{"compound": "monoclinic Ga₂CrN₃", "space_group": "C2/m", "method": "r²SCAN", "bulk modulus K [GPa]": 253}
{"compound": "CsIBr2", "space_group": "P63/mmc", "method": "DFT-LDA", "electron effective mass m* [m0]": 0.99}
{"compound": "tetragonal ordered Sn₀.₁₂₅Si₀.₈₇₅", "space_group": "P-4m2", "system": "-1.2% biaxial strain parallel to (001)", "method": "PET-MAD-S 1.6 (machine-learned potential)", "mean atomic volume [A^3/atom]": 21.5}
{"compound": "BaSrZn4", "space_group": "Imm2", "method": "r²SCAN", "electron-phonon coupling constant λ": 0.607, "electronic mean free path ℓ at 300 K [nm]": 4.040}
{"compound": "monoclinic ordered Ga₀.₂In₀.₈As", "space_group": "Cm", "lab value": "Ga0.2In0.8As (alloy, zinc blende, F-43m): band gap = 0.51 eV (film, 300 K, photoluminescence)", "method": "AM05", "calculated electronic band gap [eV]": 0.00}
{"compound": "Cd2Zn4SeS5", "space_group": "P1", "system": "+2% uniaxial strain along [001]", "method": "HSE", "calculated electronic band gap [eV]": 2.57}
{"compound": "rhombohedral RbLaSe₂", "space_group": "R-3m", "lab value": "volume = 33.60 Å³/atom (153 K, diffraction)", "method": "PET-OMAD-S (machine-learned potential)", "mean atomic volume [A^3/atom]": 33.2}
{"compound": "antiperovskite Sc₃InN", "method": "rMS-RPBEl", "density of states N(E) averaged over approximately E_F ± 0.2 eV [states/eV per atom]": 0.493}